DFT results

Formula  Space group  Case  Theory  Remark  Result  measured
Au1 Na1 O1  Cmme  -  MACE-MPA-0 (machine-learned potential)  -  shear modulus (Hill average) 5.35 GPa; Young's modulus (Hill average) 15.24 GPa; Poisson's ratio (Hill average) 0.425; longitudinal speed of sound in a polycrystal 2.465 km/s; transverse speed of sound in a polycrystal 0.890 km/s; elastic Debye temperature 112.1 K  -
BaSnO3  I4/m  -  LDA+U  -  hole mass (harmonic mean over directions) 6.329 m_e  -
Sc3BSn  Pm-3m  -  DFT (PBEsol)  -  density 4.497 g/cm³; mean distance to the nearest neighbour 2.493 Å; lattice constant a 4.604 Å; mean distance from the Sn site to its 12 nearest neighbours 3.256 Å  a = 4.571 Å (antiperovskite)
C1 Ca1 O3  Pnma  -0.8% biaxial strain parallel to (001)  r²SCAN+D3(BJ)  -  calculated smallest direct gap 5.413 eV  -
Hf2 O8 Pb1 Si1  P3m1  at a pressure of 8 GPa  DFT (PBEsol)  -  lattice constant a 5.821 Å; lattice constant c 10.08 Å; density 4.044 g/cm³; mean distance to the nearest neighbour 1.756 Å; mean distance from the Pb site to its 4 nearest neighbours 1.950 Å  -
ordered AuGaSe₀.₅Te₁.₅  Fmm2  -  PET-MAD-S 1.6 (machine-learned potential)  doubtful: it relaxed to a cell whose proportions differ from the given one's by over 8%  volume 24.7 Å³ per atom  -
Hf1 N6 V1 Zr4  Pm  -  MACE-MPA-0 (machine-learned potential)  without LO-TO splitting  top optical phonon 509 cm⁻¹  -
Ge1 Si1 Ta1 Zr1  Pmm2  +0.5% biaxial strain parallel to (010)  DFT (PBE)  -  density of states within about 0.2 eV of the Fermi level 0.420 states/eV per atom  -
rhombohedral BiAlO₃  -  -1% biaxial strain parallel to (0001)  revPBE  -  calculated band gap 2.94 eV  -
Ba1 Hf2 O6 Pb1  P4/mmm  at a pressure of 5 GPa  DFT (PBE)  -  mean electron mass 0.84 electron masses  -
LaNiZn  P-62m  -  DFT (PBEsol)  -  lattice constant a 7.115 Å; lattice constant c 3.900 Å; density 7.663 g/cm³; mean distance to the nearest neighbour 2.719 Å  a = 7.285, c = 3.938 Å (single crystal, single-crystal diffraction)
Fe6 O12 Sb1 Sr4  Fmm2  -  PBE+U  -  net moment 0.00 μB per atom  -
Co1 Ni2 Si6  I4/mmm  ε_biax = +1% in the (110) plane, all other strains zero  GFN1-xTB (tight binding)  doubtful: it relaxed to a cell whose proportions differ from the given one's by over 8%  energy relative to the unstrained cell 1.959 meV/atom; mean in-plane stress, positive in tension 2.039 GPa  -
ordered Mg₀.₅Zn₀.₅O  Cm  under uniaxial strain of +4.5% in the [010] direction  HSE06@PBE  -  calculated smallest direct gap 3.424 eV  Mg0.5Zn0.5O (alloy, P63mc): band gap = 4.5 eV (film)
HgS  P63mc  -2% uniaxial strain along [11-20]  Stillinger-Weber (force field)  -  energy relative to the unstrained cell 2.164 meV/atom; uniaxial stress, positive in tension -1.369 GPa  -
Ca2 Mn1 O6 Ti1  P4/mmm  -  DFT-LDA  not the ground state  largest spin moment on one atom 2.500 μB  -